Computed values

Task: estimate the r2SCAN+D3(BJ) result for AlGaInAs$_3$ (#6).
Answer: hole effective mass m$_h$* harmonically averaged over directions 0.149 m_0

Q: What does PET-MAD-S 1.6 (machine-learned potential) give for Al substituting for Si in Ge5Si (I-4m2) (1 in 5)?
A: The energy of substitution is -0.09 eV.

Task: estimate the GGA-PBEsol result for the (0001) surface of FeCo2 (P-3m1) (6.1 Å film).
Answer: surface energy σ 2.52 J/m2

Task: estimate the GGA-PBE result for a neutral vacant Sc site (site 2 of 2) in AlSc$_2$Y$_3$N$_6$ (#156) (simulation box of 36 atoms) (remark: doubtful: the moment doesn't fit the electron count, so bands are partly filled on this k-mesh).
Answer: M$_{tot}$ per cell 1.863 μ_B and maximum local spin moment 0.203 μ_B

Task: estimate the GGA-PBE result for Al replacing Hg (site 3 of 5) in Hg$_5$CdS$_6$ (#6) (dopant: Al, 10%).
Answer: calculated highest occupied to lowest unoccupied eigenvalue gap 0.000 eV

Q: What does r²SCAN give for B2 ScCu (Pm-3m)?
A: The mean density of states in a window of roughly ±0.4 eV centred on E$_F$ is 0.699 states/eV per atom.

Q: What does GGA-PBE give for Al replacing Ni in In$_2$NiCo (#123) (dopant: Al, 25%)?
A: The mean density of states in a window of roughly ±0.4 eV centred on E$_F$ is 0.553 states/eV per atom, the spin polarisation of the electronic states near the Fermi level is -24.66 %, the M$_{tot}$ per cell is 2.436 μ_B and the maximum local spin moment is 0.728 μ_B.

Task: estimate the r²SCAN result for N substituting for O (site 4 of 4) in Re3MoO12 (P4/mmm) (1 in 24).
Answer: energy of substitution 3.44 eV

Q: What does GGA-PBEsol give for Cd5S2Se2Te (I-4m2)?
A: The elastic Debye temperature θ$_D$ is 188.2 K.

Q: What does GGA-PBEsol give for the (10$\bar{1}$0) surface of HgS (#186) (t$_{film}$ = 10.8 Å)?
A: The valence band maximum below the vacuum level is 5.04 eV.
Measurements on HgS (phase not stated) find an ionisation energy of 5.9 eV (photoelectric threshold).

Q: What does GGA-PBEsol give for PdPtSi$_2$ (#31)?
A: The cell parameter a is 3.539 angstrom, the b is 5.561 angstrom, the length of lattice vector c is 6.007 angstrom, the calculated density is 10.05 g cm⁻³, the average nearest-neighbor distance ⟨d$_{NN}$⟩ is 2.428 angstrom and the minimum interatomic distance is 2.420 angstrom.

Task: estimate the r²SCAN result for zinc-blende BP (F-43m).
Answer: V/N 11.6 Å^3/atom
In experiments on it, the volume is 11.77 Å³/atom (diffraction).

Task: estimate the PET-OMAD-S (machine-learned potential) result for SnSi$_4$GeC$_6$ (#8).
Answer: longitudinal sound velocity v$_l$ (polycrystalline) 9.114 km/s, transverse acoustic velocity v$_T$ in polycrystalline form 5.549 km/s and elastic Debye temperature θ$_D$ 809.3 K

Task: estimate the LDA result for a 2D sheet of TiSSe (#164) (2-layer slab) (remark: doubtful: it includes the strain energy of another functional's geometry).
Answer: cleaving energy 0.28 J/m2

Task: estimate the GGA-PBEsol result for the (100) surface of monoclinic AlGaO$_3$ (t$_{film}$ = 5.8 Å).
Answer: CBM depth below vacuum 3.76 eV

Q: What does LDA give for a neutral vacant Ge site (site 3 of 5) in Sn$_2$Ge$_5$Si$_5$ (#6) (simulation box of 24 atoms)?
A: The calculated highest occupied to lowest unoccupied eigenvalue gap is 0.000 eV.

Task: estimate the PET-OMat-S (machine-learned potential) result for the (010) surface of ordered NiGe$_{0.5}$Si$_{0.5}$ (#11) (t$_{film}$ = 3.4 Å).
Answer: surface energy σ 1.28 J/m2

Q: What does GGA-PBEsol give for the (010) surface of CsBaI3 (Pnma) (7.9 Å film)?
A: The valence band maximum below the vacuum level is 5.49 eV.

Q: What does GLLB-SC give for a 2D sheet of MoW$_2$S$_5$Se (#8) (1 layer thick)?
A: The hole effective mass m$_h$* harmonically averaged over directions is 0.456 m_0.

Q: What does GGA-PBEsol give for C substituting for N in Cu2NF (P-4m2) (25% C)?
A: The cell parameter a is 2.838 angstrom, the length of lattice vector c is 5.641 angstrom, the mean distance between the dopant and its 4 nearest neighbours is 1.868 angstrom and the relative change in volume per atom is -0.865 %.

Q: What does GGA-PBE give for Ga$_4$In$_2$P$_3$As$_3$ (#8)?
A: The hole effective mass m$_h$* harmonically averaged over directions is 0.095 m_0, the arithmetic mean of the Voigt and Reuss shear moduli is 37.97 GPa, the VRH Young's modulus is 94.80 GPa, the Γ-point frequency of the computational cell's topmost phonon branch is 335.1 cm^-1, the excess enthalpy over a mechanical mixture of P3m1 In$_2$PAs and P3m1 Ga$_2$PAs is 6.213 meV per atom and the ν$_H$ is 0.248.

Task: estimate the r²SCAN result for PbSi2Ge3 (Imm2).
Answer: mean density of states in a window of roughly ±0.2 eV centred on E$_F$ 0.036 states/eV per atom

Task: estimate the PET-OMAD-S (machine-learned potential) result for the (11$\bar{2}$0) surface of ordered In$_{0.8}$Al$_{0.2}$As (#160) (t$_{film}$ = 8.6 Å).
Answer: surface energy σ 0.54 J/m2

Q: What does MACE-MPA-0 (machine-learned potential) give for the (100) surface of AlCoRu (#107) (t$_{film}$ = 4.3 Å)?
A: The surface energy σ is 2.44 J/m2.

Task: estimate the GGA-PBE result for the (10$\bar{1}$0) surface of AgLi (#166) (t$_{film}$ = 4.2 Å).
Answer: average nearest-neighbor distance ⟨d$_{NN}$⟩ 2.750 angstrom, distance between the top and bottom atomic planes of the slab 3.574 angstrom and minimum interatomic distance 2.618 angstrom

Task: estimate the GGA-PBEsol result for Zn$_4$Be$_2$Te$_2$SSe$_3$ (#8).
Answer: electron effective mass m* 0.17 m_0

Task: estimate the LDA result for CdLaLiP$_2$ (#47).
Answer: mean density of states in a window of roughly ±0.4 eV centred on E$_F$ 0.312 states/eV per atom

Q: What does GGA-PBE give for the (001) surface of clinopyroxene MgGeO$_3$ (#15) (t$_{film}$ = 5.1 Å)?
A: The valence band maximum below the vacuum level is 6.32 eV.

Q: What does HSE give for the (110) surface of AlN (F-43m) (9.3 Å film)?
A: The CBM depth below vacuum is 2.75 eV.
In experiments on AlN (wurtzite, P63mc), the electron affinity is 1.9 eV (298 K).

Q: What does PBE+D3(BJ) give for W3MoSe8 (P-6m2)?
A: The cell parameter a is 3.278 angstrom and the length of lattice vector c is 25.53 angstrom.

Q: What does r²SCAN give for Cl substituting for S in a sheet of MoS2 (7.14% Cl) (remark: doubtful)?
A: The workfunction is 4.39 eV.

Q: What does GGA-PBEsol give for the (010) surface of NiPdSi$_2$ (#31) (t$_{film}$ = 16.1 Å)?
A: The workfunction is 4.84 eV.